C6H10Cl4N4Pt (P-1): theory against experiment

Volume. Calculations give 12.41 Å³/atom with rVV10, 12.29 Å³/atom with r2SCAN+D3(BJ), 12.42 Å³/atom with r2SCAN+D3(BJ)-ATM, 12.78 Å³/atom with HSE06+D3, 12.4 Å³/atom with PET-OMat-S+D3(BJ) (machine-learned potential) and 12.15 Å³/atom with r2SCAN+rVV10. In the lab it is 12.15 Å³/atom (293 K, diffraction) and 12.77 Å³/atom (293 K, diffraction).